Q: What does DFT (PBEsol) give for Sn2SiS4 [Cm] (remark: doubtful: it relaxed to a cell whose proportions differ from the given one's by over 8%)?
A: The hole mass (harmonic mean over directions) is 0.267 m_e.

Q: What does r2SCAN meta-GGA give for As_Ir in VIr3 [Pm-3m] (8.33% As)?
A: The lattice constant a is 3.821 Å, the mean distance from the doped site to its 12 nearest neighbours is 2.741 Å and the change in volume per atom is 0.896 %.

Q: What does r2SCAN meta-GGA give for SrCaCuN [Cmcm]?
A: The formation energy is -0.50 eV per atom.

Task: estimate the PBEsol+D3(BJ) result for the (110) surface of zinc-blende AlAs [F-43m] (8.0 Å film) (remark: doubtful: it includes the strain energy of another functional's geometry).
Answer: surface energy 1.06 J/m²

Q: What does DFT (PBEsol) give for Nb_Cu in beta-CuCNS [R3m] (1 in 8)?
A: The calculated widest gap near the Fermi level is 0.865 eV and the calculated gap between filled and empty levels is 0.312 eV.
In experiments on undoped CuCNS (beta, hexagonal (rhombohedral), R3m), the band gap is 3.6 eV (powder, UV-visible absorption).

Q: What does PET-OMat-S+D3(BJ) (machine-learned potential) give for BiSbSTeSe [Cm]?
A: The bulk modulus is 32 GPa.

Task: estimate the HSE06 hybrid DFT result for neutral Sb_i in YScSb2 [P-3m1] (36-atom cell).
Answer: density of states within about 0.4 eV of the Fermi level 0.192 states/eV per atom

Task: estimate the r2SCAN meta-GGA result for Ba2Mg2BiAsH2 [P21/m] (remark: doubtful).
Answer: electron effective mass 0.58 electron masses

Task: estimate the MACE-MPA-0 (machine-learned potential) result for ScZn2Ga2 [I4/mmm].
Answer: bulk modulus 76 GPa

Task: estimate the DFT (PBEsol) result for W_Sn (10-fold site) in Pt2Sn3 [P63/mmc] (16.7% W).
Answer: density of states within about 0.4 eV of the Fermi level 0.502 states/eV per atom

Task: estimate the DFT-LDA result for neutral Vac_Pb (next to 1 S) in Pb4SSeTe2 [Pm] (32-atom cell, from the pure elements) (remark: doubtful: it includes the strain energy of another functional's geometry).
Answer: formation energy 1.83 eV

Q: What does r²SCAN+SOC give for ScHfN2 [P63/mmc]?
A: The density of states within about 0.4 eV of the Fermi level is 0.269 states/eV per atom.